Simulation summary

Task: estimate the SG4 result for CsCl-type RhIn (Pm-3m) (-1.5% biaxial strain parallel to (001)).
Answer: V/N 16.3 Å3/atom
Experiment gives unstrained RhIn (Pm-3m) a volume of 16.32 Å³/atom (diffraction).

Task: estimate the DFT-PBEsol result for FeTi2Ga2 (P4/mbm) (-3% biaxial strain parallel to (001)).
Answer: V/N 14.1 Å3/atom

Task: estimate the r²SCAN+D3(BJ) result for 3R-TaS2 (R3m) (uniaxial strain ε = -1% along [1-100]).
Answer: V/N 19.3 Å3/atom
In the lab, unstrained TaS2 (Fmm2) shows a volume of 35.06 Å³/atom (diffraction).

Task: estimate the PET-MAD-S 1.6 (machine-learned potential) result for Pb5HgS6 (C2/m) (-0.8% biaxial strain parallel to (001)).
Answer: V/N 25.7 Å3/atom

Task: estimate the HSE06+D3(BJ) result for TlOBr (Pmmn).
Answer: V/N 22.1 Å3/atom

Task: estimate the PET-OMat-S (machine-learned potential) result for Sr2CuFeO3Se (P4/nmm).
Answer: V/N 16.0 Å3/atom

Q: What does DFT-r2SCAN give for BaSrCo4C4 (I422)?
A: The V/N is 16.6 Å3/atom.

Task: estimate the DFT-r2SCAN result for IrCu3Al3 (R3m).
Answer: V/N 13.6 Å3/atom

Q: What does DFT-PBEsol give for ordered PbSn3Se3.5S0.5 (Cm)?
A: The V/N is 25.8 Å3/atom.

Q: What does DFT (LDA) give for Y4P3Bi (Pm-3m)?
A: The V/N is 23.5 Å3/atom.

Q: What does DFT-r2SCAN give for BeCd5Se6 (P3m1)?
A: The V/N is 27.0 Å3/atom.

Q: What does DFT-r2SCAN give for VNb2TiN4 (P3m1)?
A: The V/N is 10.0 Å3/atom.